At the DFT-PBEsol level, KLi₂NaI₄ [I4̄2m, No. 121] shows a VRH shear modulus G of 1.07 GPa, an aggregate Young's modulus Y (VRH) of 3.11 GPa, a single-crystal elastic constant C11 of 13.80 GPa, a single-crystal elastic constant C12 of 10.92 GPa and a single-crystal elastic constant C13 of 11.75 GPa.
According to MACE-MPA-0 (machine-learned potential), Tl₂BaAs₂ [R3̄m, No. 166] has a VRH shear modulus G of 13.41 GPa, an aggregate Young's modulus Y (VRH) of 34.75 GPa, a single-crystal elastic constant C11 of 49.47 GPa, a single-crystal elastic constant C12 of 12.60 GPa, a single-crystal elastic constant C13 of 20.74 GPa and a single-crystal elastic constant C33 of 48.68 GPa.
According to PET-OMAD-S (machine-learned potential), In₂SrP₂ [R3̄m, No. 166] has a VRH shear modulus G of 36.19 GPa, an aggregate Young's modulus Y (VRH) of 88.67 GPa, a single-crystal elastic constant C11 of 108.9 GPa, a single-crystal elastic constant C12 of 25.18 GPa, a single-crystal elastic constant C13 of 29.26 GPa and a single-crystal elastic constant C33 of 98.72 GPa.
According to PET-OMAD-S (machine-learned potential), NiMoSi₂ [P4/nmm, No. 129] has a VRH shear modulus G of 102.1 GPa, an aggregate Young's modulus Y (VRH) of 261.2 GPa, a single-crystal elastic constant C11 of 289.4 GPa, a single-crystal elastic constant C12 of 186.6 GPa, a single-crystal elastic constant C13 of 132.2 GPa and a single-crystal elastic constant C33 of 299.3 GPa.
According to PET-OMat-S (machine-learned potential), Fe3CoNi2Zn2N2 [Fmmm] has a VRH shear modulus G of 77.67 GPa, an aggregate Young's modulus Y (VRH) of 199.5 GPa, a largest normal-mode wavenumber at the simulation cell's Brillouin-zone center of 690.7 cm⁻¹, a Poisson's ratio νH in the Hill approximation of 0.285, an isotropic aggregate VP of 5.778 km/s and an isotropic aggregate VS of 3.171 km/s.
According to MACE-MPA-0 (machine-learned potential), CuNi₃Si₂ [P6/mmm, No. 191] has a VRH shear modulus G of 74.89 GPa, an aggregate Young's modulus Y (VRH) of 192.5 GPa, a single-crystal elastic constant C11 of 237.5 GPa, a single-crystal elastic constant C12 of 91.85 GPa, a single-crystal elastic constant C13 of 90.77 GPa and a single-crystal elastic constant C33 of 336.0 GPa.
At the PET-OMAD-S (machine-learned potential) level, Pd₄ScLi₃ [Im3̄m, No. 229] shows a VRH shear modulus G of 33.05 GPa, an aggregate Young's modulus Y (VRH) of 88.36 GPa, a largest normal-mode wavenumber at the simulation cell's Brillouin-zone center of 425.6 cm⁻¹, a mixing energy relative to ScPd and LiPd in the Pm3̄m structure of -58.99 meV/atom, a Poisson's ratio νH in the Hill approximation of 0.337 and an isotropic aggregate VP of 4.292 km/s.
At the DFT-PBEsol level, ZrCaCl₆ [Fm3̄m, No. 225] shows a VRH shear modulus G of 12.13 GPa, an aggregate Young's modulus Y (VRH) of 32.06 GPa, a single-crystal elastic constant C11 of 76.42 GPa, a single-crystal elastic constant C12 of 6.60 GPa and a single-crystal elastic constant C44 of 4.85 GPa.
At the MACE-MPA-0 (machine-learned potential) level, RuW₂Ta₂ [I4/mmm, No. 139] shows a VRH shear modulus G of 114.0 GPa, an aggregate Young's modulus Y (VRH) of 303.0 GPa, a single-crystal elastic constant C11 of 446.0 GPa, a single-crystal elastic constant C12 of 208.3 GPa, a single-crystal elastic constant C13 of 221.5 GPa and a single-crystal elastic constant C33 of 460.6 GPa.
At the PET-OMAD-S (machine-learned potential) level, Ga6PAs4Sb [Pmm2] shows a VRH shear modulus G of 36.01 GPa, an aggregate Young's modulus Y (VRH) of 90.67 GPa, a Poisson's ratio νH in the Hill approximation of 0.259, an empirically predicted hardness HV of 5.437 GPa, an isotropic aggregate VP of 4.612 km/s and an isotropic aggregate VS of 2.630 km/s.
At the PET-OMAD-S (machine-learned potential) level, Ga4P3N [Cm] shows a VRH shear modulus G of 51.47 GPa, an aggregate Young's modulus Y (VRH) of 130.1 GPa, a largest normal-mode wavenumber at the simulation cell's Brillouin-zone center of 503.4 cm⁻¹, a mixing energy relative to GaN and GaP in the P63mc structure of 153.6 meV/atom, a Poisson's ratio νH in the Hill approximation of 0.264 and an empirically predicted hardness HV of 7.772 GPa.
According to PET-OMAD-S (machine-learned potential), Cd₄SSe₂Te [P4̄m2, No. 115] has a VRH shear modulus G of 15.04 GPa, an aggregate Young's modulus Y (VRH) of 41.02 GPa, a single-crystal elastic constant C11 of 76.28 GPa, a single-crystal elastic constant C12 of 31.82 GPa, a single-crystal elastic constant C13 of 44.27 GPa and a single-crystal elastic constant C33 of 60.04 GPa.
According to rVV10, BiSe₂S₃F [P1, No. 1] has a VRH shear modulus G of 9.22 GPa, an aggregate Young's modulus Y (VRH) of 23.99 GPa and a Poisson's ratio νH in the Hill approximation of 0.301.
According to PET-MAD-S 1.6 (machine-learned potential), HgCd₄S₄Se [R3m, No. 160] has a VRH shear modulus G of 14.23 GPa, an aggregate Young's modulus Y (VRH) of 39.42 GPa, a single-crystal elastic constant C11 of 81.65 GPa, a single-crystal elastic constant C12 of 47.15 GPa, a single-crystal elastic constant C13 of 42.92 GPa and a single-crystal elastic constant C33 of 86.13 GPa.
At the PET-OMAD-S (machine-learned potential) level, Al2Ga2SnSb2Te [C2] shows a VRH shear modulus G of 24.66 GPa, an aggregate Young's modulus Y (VRH) of 62.56 GPa, a largest normal-mode wavenumber at the simulation cell's Brillouin-zone center of 320.4 cm⁻¹, a mixing energy relative to Ga₄SnSb₂Te and Al₄SnSb₂Te in the I4̄2m structure of 1.339 meV/atom, a Poisson's ratio νH in the Hill approximation of 0.269 and an isotropic aggregate VP of 4.009 km/s.
At the PET-OMAD-S (machine-learned potential) level, Al2B4N5As [R3] shows a VRH shear modulus G of 120.7 GPa, an aggregate Young's modulus Y (VRH) of 301.8 GPa, a single-crystal elastic constant C11 of 463.8 GPa, a single-crystal elastic constant C12 of 132.5 GPa, a single-crystal elastic constant C13 of 79.81 GPa and a single-crystal elastic constant C33 of 335.4 GPa.
According to DFT-PBEsol, Rb2Li2SeTe [P4mm] has a VRH shear modulus G of 12.73 GPa, an aggregate Young's modulus Y (VRH) of 31.87 GPa, a single-crystal elastic constant C11 of 41.87 GPa, a single-crystal elastic constant C12 of 9.50 GPa and a single-crystal elastic constant C13 of 14.29 GPa.
According to DFT-PBEsol, B₂NP [P3m1, No. 156] has a VRH shear modulus G of 192.6 GPa, an aggregate Young's modulus Y (VRH) of 449.1 GPa, a single-crystal elastic constant C11 of 468.7 GPa, a single-crystal elastic constant C12 of 93.30 GPa, a single-crystal elastic constant C13 of 61.42 GPa and a single-crystal elastic constant C33 of 664.0 GPa.
At the PET-OMat-S (machine-learned potential) level, VTi₂C [P6₃/mmc, No. 194] shows a VRH shear modulus G of 60.75 GPa, an aggregate Young's modulus Y (VRH) of 159.3 GPa, a single-crystal elastic constant C11 of 276.1 GPa, a single-crystal elastic constant C12 of 107.4 GPa, a single-crystal elastic constant C13 of 64.55 GPa and a single-crystal elastic constant C33 of 248.1 GPa.
At the PET-OMat-S+D3(BJ) (machine-learned potential) level, ordered CdS₀.₇₅Te₀.₂₅ [Pm, No. 6] shows a VRH shear modulus G of 14.03 GPa, an aggregate Young's modulus Y (VRH) of 38.65 GPa, a largest normal-mode wavenumber at the simulation cell's Brillouin-zone center of 283.5 cm⁻¹, a Poisson's ratio νH in the Hill approximation of 0.378, an isotropic aggregate VP of 3.739 km/s and an isotropic aggregate VS of 1.657 km/s.
At the DFT-PBEsol level, CrCdInF6 [P312] shows a VRH shear modulus G of 10.09 GPa, an aggregate Young's modulus Y (VRH) of 27.52 GPa, a single-crystal elastic constant C11 of 69.30 GPa, a single-crystal elastic constant C12 of 48.73 GPa, a single-crystal elastic constant C13 of 22.84 GPa and a single-crystal elastic constant C33 of 28.21 GPa.
At the DFT-PBEsol level, NbAlO₄ [F4̄3m, No. 216] shows a VRH shear modulus G of 20.38 GPa, an aggregate Young's modulus Y (VRH) of 57.12 GPa, a single-crystal elastic constant C11 of 113.6 GPa, a single-crystal elastic constant C12 of 87.55 GPa and a single-crystal elastic constant C44 of 27.54 GPa.
At the PET-OMat-S (machine-learned potential) level, CoRuHfP₂ [I4̄m2, No. 119] shows a VRH shear modulus G of 69.20 GPa, an aggregate Young's modulus Y (VRH) of 186.6 GPa, a single-crystal elastic constant C11 of 285.3 GPa, a single-crystal elastic constant C12 of 145.6 GPa, a single-crystal elastic constant C13 of 161.0 GPa and a single-crystal elastic constant C33 of 347.8 GPa.
According to SevenNet-l3i5 (machine-learned potential), Li₆PO₅I [F4̄3m, No. 216] has a VRH shear modulus G of 32.37 GPa, an aggregate Young's modulus Y (VRH) of 81.31 GPa, a single-crystal elastic constant C11 of 96.46 GPa, a single-crystal elastic constant C12 of 34.99 GPa, a single-crystal elastic constant C44 of 33.51 GPa and a Poisson's ratio νH in the Hill approximation of 0.256.
According to MACE-MPA-0 (machine-learned potential), Y2Ir3Zn [R-3m] has a VRH shear modulus G of 44.89 GPa, an aggregate Young's modulus Y (VRH) of 122.8 GPa, a single-crystal elastic constant C11 of 238.0 GPa, a single-crystal elastic constant C12 of 130.3 GPa, a single-crystal elastic constant C13 of 113.5 GPa and a single-crystal elastic constant C33 of 214.1 GPa.
According to PET-OMat-S (machine-learned potential), InSc₂Y₂N₅ [R3m, No. 160] has a VRH shear modulus G of 105.7 GPa, an aggregate Young's modulus Y (VRH) of 261.7 GPa, a single-crystal elastic constant C11 of 325.4 GPa, a single-crystal elastic constant C12 of 97.65 GPa, a single-crystal elastic constant C13 of 80.82 GPa and a single-crystal elastic constant C33 of 330.3 GPa.
According to PET-OMat-S (machine-learned potential), ZnMgCa₂Cs₄As₄ [I4̄2m, No. 121] has a VRH shear modulus G of 11.01 GPa, an aggregate Young's modulus Y (VRH) of 27.48 GPa, a largest normal-mode wavenumber at the simulation cell's Brillouin-zone center of 250.8 cm⁻¹, a mixing energy relative to Cs₂CaMgAs₂ and Cs₂CaZnAs₂ in the P4̄m2 structure of 2.741 meV/atom, a Poisson's ratio νH in the Hill approximation of 0.248 and an isotropic aggregate VP of 2.845 km/s.
According to DFT (LDA), rock-salt NaF [Fm3̄m, No. 225] has a VRH shear modulus G of 37.95 GPa, an aggregate Young's modulus Y (VRH) of 94.85 GPa, a single-crystal elastic constant C11 of 138.2 GPa, a single-crystal elastic constant C12 of 25.60 GPa and a single-crystal elastic constant C44 of 28.99 GPa. In the lab, it shows a shear modulus of 31.2 GPa (isotropic average of measured elastic constants), a Young's modulus of 76 GPa, a C11 of 97 GPa (cubic, single crystal, 298 K), a C12 of 24.3 GPa (NaCl structure, single crystal, 298 K, adiabatic, ultrasonic) and a C44 of 28.1 GPa (cubic, single crystal, 298 K).
According to HISS, Al₂NiMo [P4/mmm, No. 123] (remark: doubtful: differences from other cells or methods may come from unequal k-meshes, smearings or other settings) has a VRH shear modulus G of 106.4 GPa, an aggregate Young's modulus Y (VRH) of 268.3 GPa, a single-crystal elastic constant C11 of 297.6 GPa, a single-crystal elastic constant C12 of 140.8 GPa, a single-crystal elastic constant C13 of 121.5 GPa and a single-crystal elastic constant C33 of 321.2 GPa.
At the PET-MAD-S 1.6 (machine-learned potential) level, Sn₂Rh₃IrTi₂ [C222, No. 21] shows a VRH shear modulus G of 73.60 GPa, an aggregate Young's modulus Y (VRH) of 194.6 GPa, a largest normal-mode wavenumber at the simulation cell's Brillouin-zone center of 286.9 cm⁻¹, a mixing energy relative to TiRh₂Sn and TiIr₂Sn in the I4/mmm structure of 0.117 meV/atom, a Poisson's ratio νH in the Hill approximation of 0.322 and an isotropic aggregate VP of 5.030 km/s.
According to SevenNet-l3i5+D3(BJ) (machine-learned potential), Pb₂ZnMgBr₈ [C2/m, No. 12] has a VRH shear modulus G of 8.86 GPa, an aggregate Young's modulus Y (VRH) of 22.69 GPa, a largest normal-mode wavenumber at the simulation cell's Brillouin-zone center of 206.8 cm⁻¹, a mixing energy relative to MgPbBr₄ and ZnPbBr₄ in the P2/m structure of -0.002 meV/atom and a Poisson's ratio νH in the Hill approximation of 0.280.
According to MACE-MPA-0 (machine-learned potential), TlAgSTe [I2₁2₁2₁, No. 24] has a VRH shear modulus G of 8.63 GPa, an aggregate Young's modulus Y (VRH) of 23.95 GPa, a Poisson's ratio νH in the Hill approximation of 0.388, an isotropic aggregate VP of 2.721 km/s, an isotropic aggregate VS of 1.166 km/s and a θD from the mean sound velocity of 125.1 K.